Computed values

* Li$_{3}$CuO$_{2}$ [Ibam, No. 72]: r²SCAN cell volume per atom 9.1 Å³/atom
* CaSnTe2 [P4/mmm]: HSE06+D3 cell volume per atom 30.5 Å³/atom
* Ba$_{24}$Th$_{7}$PaSbS$_{55}$ [Cm, No. 8]: r²SCAN+rVV10 cell volume per atom 28.2 Å³/atom
* Zn$_{38}$PtGeTe$_{40}$ [Pm, No. 6]: r²SCAN+rVV10 cell volume per atom 28.2 Å³/atom
* Ca$_{3}$Nb$_{4}$O$_{12}$F$_{2}$ [C2/c, No. 15]: r²SCAN cell volume per atom 12.7 Å³/atom; vs experiment: Ca3Nb4O12F2 (P4332): volume = 13.59 Å³/atom (diffraction)
* CuNiVO4 [P4122]: r²SCAN+U cell volume per atom 10.2 Å³/atom
* K$_{2}$Pd$_{3}$S$_{4}$ [Fmmm, No. 69]: r²SCAN cell volume per atom 23.6 Å³/atom
* YAu$_{3}$Zn$_{2}$ [Pmmn, No. 59]: r²SCAN cell volume per atom 18.3 Å³/atom
* Sr$_{3}$V$_{5}$O$_{12}$ [Ia$\bar{3}$d, No. 230]: r²SCAN+U cell volume per atom 12.9 Å³/atom
* TmCu4Cd [F-43m]: r²SCAN cell volume per atom 14.9 Å³/atom
* Y$_{3}$SbS$_{6}$ [R$\bar{3}$, No. 148]: r²SCAN+rVV10 cell volume per atom 25.3 Å³/atom
* Sr$_{2}$IrBe [R3m, No. 160]: r²SCAN cell volume per atom 29.1 Å³/atom
* GdCu$_{8}$Mg$_{3}$Si$_{4}$PTe$_{3}$Se$_{12}$ [Pm, No. 6]: r²SCAN cell volume per atom 23.1 Å³/atom
* Ag$_{15}$CuBe$_{8}$Ge$_{8}$O$_{32}$ [C2, No. 5]: HSE06 cell volume per atom 11.8 Å³/atom
* CeZr$_{3}$C$_{2}$N$_{2}$ [P6$_{3}$mc, No. 186]: r²SCAN cell volume per atom 13.5 Å³/atom
* YCo$_{3}$Ga$_{2}$ [Cmmm, No. 65]: r²SCAN cell volume per atom 15.0 Å³/atom; vs experiment: YCo3Ga2 (P6/mmm): volume = 15.18 Å³/atom (diffraction)